Within r2SCAN+U, Al$_{3}$VO$_{6}$ (space group #15) is found to have a calculated minimum direct energy gap of 1.81 eV. TiB3O6 (space group P63cm) was studied in HSE, where its calculated minimum direct energy gap equals 2.76 eV. Ba$_{2}$La$_{3}$Zn$_{4}$ (space group #139) was studied in r2SCAN+rVV10, where its B$_{0}$ equals 31 GPa. zinc-blende InAs (space group F-43m) was studied in HSE, where its calculated VBM–CBM gap equals 0.42 eV. When it is measured, the band gap is 0.35 eV (zincblende, 300 K). Within r2SCAN+rVV10, a HgBe$_{4}$S$_{5}$(310) slab (space group #82) is found to have a surface energy per unit area of 0.86 J/m^2. Interstitial H in orthorhombic Y2Mo3O12 (space group Pbcn) was studied in r2SCAN, against HSE06's band edges, where its acceptor transition level relative to the valence band maximum equals 4.80 eV and its formation energy of H_i⁺ at the VBM relative to H$_{2}$ gas equals -2.39 eV. Interstitial H in ZnBe3Te4 (space group I-42m) was studied in r2SCAN, against HSE06's band edges, where its donor level below the CBM equals 1.93 eV, its acceptor transition level relative to the valence band maximum equals 0.82 eV, its energy separation between the deepest defect level and the nearest band edge equals 0.82 eV and its defect formation energy of interstitial hydrogen in the +1 charge state for E$_{F}$ at the top of the valence band equals 1.42 eV. a Mo$_{3}$Ga$_{2}$N$_{2}$(20$\bar{2}$1) slab (space group #187) was studied in r²SCAN, where its surface energy per unit area equals 1.71 J/m^2. Within r²SCAN, the (101) surface of LiCu2AsS4 (space group I-4) is found to have a surface energy per unit area of 0.41 J/m^2. aluminium arsenite (space group #148) was studied in HSE, where its calculated VBM–CBM gap equals 5.53 eV. Ag$_{2}$S$_{5}$ (space group #5) was studied in r2SCAN+rVV10, where its E$_{f}$ equals 0.02 eV atom⁻¹. LaAlTeO$_{6}$ (space group #163) was studied in r2SCAN+U, at the ground state's structure, where its estimated E$_{C}$ − E_5d(Ce³⁺) equals -0.01 eV. Within an estimate of Ce³⁺'s light (PBEsol ΔSCF and a learned potential's force constants), Y$_{2}$Be$_{2}$SiO$_{7}$ (space group #113) is found to have an estimated Stokes shift for trivalent cerium of 0.14 eV and an estimated PL linewidth of each Ce(III) doublet component at T = 300 K of 166 meV. CoAl2 (space group Fm-3m) (elements: metals) was studied in r²SCAN, where its minimum swap energy ΔE$_{swap}$ over pairs of unlike atoms equals 1.81 eV. Within r²SCAN, Na$_{4}$Sb$_{2}$O$_{5}$ (space group #1) is found to have a ρ$_{calc}$ of 3.95 g/cm^3, an E$_{hull}$ (compound itself excluded from the hull) of 70 meV atom⁻¹ and a cohesion energy of 3.77 eV atom⁻¹. hafnium germanate (space group #109) was studied in r²SCAN, where its shear modulus μ equals 108 GPa and its Young's modulus (Y) equals 279 GPa. Gd3MgAlSi3O10N2 (space group I41/a) was studied in r²SCAN, where its ρ$_{calc}$ equals 5.95 g/cm^3, its E$_{hull}$ (compound itself excluded from the hull) equals 54 meV atom⁻¹ and its cohesion energy equals 6.50 eV atom⁻¹. Within HSE, RbSr$_{3}$Cu$_{11}$CoO$_{16}$ (space group #8) is found to have a calculated minimum direct energy gap of 2.00 eV and a ρ$_{calc}$ of 4.97 g/cm^3. Zr13N15 (space group C2/m) was studied in r²SCAN, where its ρ$_{calc}$ equals 6.47 g/cm^3, its E$_{hull}$ (compound itself excluded from the hull) equals 4 meV atom⁻¹, its cohesion energy equals 7.08 eV atom⁻¹ and its DOS at E$_{F}$ equals 0.21 per eV per atom. RbGd$_{2}$H$_{2}$O$_{2}$ (space group #194) was studied in r²SCAN, where its volume equals 15.3 Å³/atom. Within r2SCAN+U+rVV10, a Fe$_{2}$Cr$_{4}$O$_{15}$(001) slab (space group #1) (remark: perhaps lowered by a distortion) is found to have a surface energy per unit area of 0.37 J/m^2. Within an estimate of Ce³⁺'s light (PBEsol ΔSCF and a learned potential's force constants), NaGdI$_{4}$ (space group #10) is found to have an estimated Stokes shift for trivalent cerium of 0.23 eV and an estimated PL linewidth of each Ce(III) doublet component at T = 300 K of 183 meV. Within r2SCAN+rVV10, AgPt$_{2}$SeS$_{2}$ (space group #12) is found to have a shear modulus μ of 27 GPa and a Young's modulus (Y) of 72 GPa. Within r2SCAN+rVV10, an Al$_{6}$ON$_{5}$Cl(010) slab (space group #9) is found to have a surface energy per unit area of 1.79 J/m^2.